Computed values

WNbAl10 (P312) by GGA-PBEsol => volume 15.6 Å³/atom
demicheleite-(Cl) (BiSCl) (Pnma), -1.5% biaxial strain in the (001) plane by DFT-LDA => energy relative to the unstrained cell 1.902 meV/atom, mean in-plane stress, positive in tension -0.861 GPa
monoclinic Al2InN4Y (Cm, No. 8) by GGA-PBEsol => energy of formation -0.98 eV/atom
cubic NTi (Fm-3m, No. 225), fixed HfN cell by GGA-PBEsol => bulk modulus 111 GPa; vs experiment: unstrained NTi (rock-salt, Fm-3m): bulk modulus 318 GPa
trigonal Al3AsP2 (P3m1, No. 156), -1.5% uniaxial deformation along [0001] by GGA-PBEsol (remark: without LO-TO splitting) => top optical phonon 441 cm-1
trigonal Ba3CdO9Ta2 (P-3m1, No. 164) by GGA-PBE => lattice constant a 5.950 Å, lattice constant c 7.358 Å, density 7.583 g/cm³, mean distance to the nearest neighbour 2.200 Å, shortest distance from Ba to its first shell of neighbours 2.936 Å, longest distance from Ba to its first shell of neighbours 3.049 Å; vs experiment: a = 5.88, c = 7.21 Å (powder XRD)
trigonal ordered Hg0.5Zn0.5Te (P3m1, No. 156) by SevenNet-0 (machine-learned potential) => volume 33.0 Å³/atom
monoclinic Ge2Ir3PdSi2 (Pm, No. 6) by GGA-PBE => volume 15.4 Å³/atom